DFT results

## orthorhombic GaAs (gallium(III) arsenide) (#36)
PET-OMat-S (machine-learned potential) results
atomic volume: 23.8 Å^3/atom
experimental value: GaAs (F-43m): volume 22.59 Å³/atom (diffraction)

## tetragonal hafnium manganese phosphide HfMn₄P₂ (#136)
PET-OMat-S (machine-learned potential) results
atomic volume: 12.3 Å^3/atom